Simulation summary

With MACE-MPA-0 (machine-learned potential), we obtain for InY4N5 [#166] an incompressibility of 155 GPa. Calculations on FeSi-type osmium monosilicide [#198] with PET-OMat-S (machine-learned potential) yield an incompressibility of 206 GPa. In experiments on unstrained GaAs (cubic, F-43m), the bulk modulus is 75 GPa. With GFN1-xTB (tight binding), we obtain for wurtzite gallium(III) arsenide [#186] (on the lattice of AlAs) an incompressibility of 96 GPa. With MACE-MPA-0 (machine-learned potential), we obtain for Bi2ZrMg [#166] an incompressibility of 51 GPa. Experiment gives Rh (Fm-3m) a bulk modulus of 270.4 GPa (298 K, isothermal). Calculations on Rh [Fm-3m] with DFT (PBE) yield an incompressibility of 259 GPa. With MACE-MPA-0 (machine-learned potential), we obtain for Zr3Ta3Mo2Si4 [Amm2] an incompressibility of 184 GPa. Calculations on Ga2In2N3As [#6] with GFN1-xTB (tight binding) yield an incompressibility of 76 GPa. Calculations on Ti2NbHfO8 [#65] with SevenNet-l3i5 (machine-learned potential) yield an incompressibility of 204 GPa. Experimentally, CdS (P63mc) has a bulk modulus of 59 GPa (hexagonal, polycrystal, 293 K). With r2SCAN+D3(BJ), we obtain for hexagonal cadmium(II) sulfide an incompressibility of 63 GPa. Calculations on In2Au [#225] with DFT (PBE) yield an incompressibility of 53 GPa. With DFT (PBE), we obtain for HgCdSe2 [#115] an incompressibility of 43 GPa. With MACE-MPA-0 (machine-learned potential), we obtain for Ti8Si5Ge3 [#12] (remark: doubtful) an incompressibility of 114 GPa. Calculations on ZnCuMg2O4 [#38] with MACE-MPA-0 (machine-learned potential) yield an incompressibility of 107 GPa. With DFT (PBEsol), we obtain for K2NiF4-type MgK2F4 an incompressibility of 51 GPa. Calculations on Zr2NP [R-3m] with PET-OMat-S (machine-learned potential) yield an incompressibility of 177 GPa. Calculations on LaYNi2O6 [P4/mmm] with SevenNet-0 (machine-learned potential) yield an incompressibility of 161 GPa. With r2SCAN+D3(BJ), we obtain for Na2Ag2SeTe [P4mm] an incompressibility of 40 GPa. In experiments on AlPO4 (berlinite, P3121), the bulk modulus is 36 GPa (single crystal, isothermal, pressure derivative assumed 4, static compression). With PET-OMAD-S (machine-learned potential), we obtain for AlPO4 [I-4] an incompressibility of 19 GPa. Calculations on YNbO4 [Cmmm] with LAK yield an incompressibility of 180 GPa. Calculations on Mg3ZnSe4 [P-43m] with AM05 yield an incompressibility of 51 GPa. Calculations on Co2NBr [#156] with PET-OMat-S (machine-learned potential) yield an incompressibility of 49 GPa. With MACE-MPA-0 (machine-learned potential), we obtain for Pd2CoFe [#119] an incompressibility of 175 GPa. Calculations on Hg3SSeTe [#156] with Stillinger-Weber (force field) yield an incompressibility of 51 GPa. With PET-OMat-S (machine-learned potential), we obtain for CoRuMoNb [#47] an incompressibility of 230 GPa. Experimentally, Sn3N4 (Fd-3m) has a bulk modulus of 158 GPa (powder, high-pressure X-ray diffraction in argon). Calculations on β-Sn3N4 [P63/m] with DFT (LDA) yield an incompressibility of 130 GPa. With GFN1-xTB (tight binding), we obtain for PdNi3Si4 [Pm] (remark: doubtful: it relaxed to a cell whose proportions differ from the given one's by over 8%) an incompressibility of 101 GPa. With DFT (PBEsol), we obtain for Zn2SSe [P4/mmm] an incompressibility of 96 GPa. Calculations on CrTiHfN3 [P3m1] with SevenNet-l3i5 (machine-learned potential) yield an incompressibility of 195 GPa. With MACE-MPA-0 (machine-learned potential), we obtain for AlLuSc2O6 [#146] an incompressibility of 171 GPa. With MACE-MPA-0+D3(BJ) (machine-learned potential), we obtain for LuSi2TaO8 [#82] an incompressibility of 230 GPa. Calculations on HgCd2F6 [#164] with SevenNet-l3i5 (machine-learned potential) yield an incompressibility of 92 GPa. With SevenNet-l3i5 (machine-learned potential), we obtain for TiZr2SiO8 [#65] an incompressibility of 222 GPa.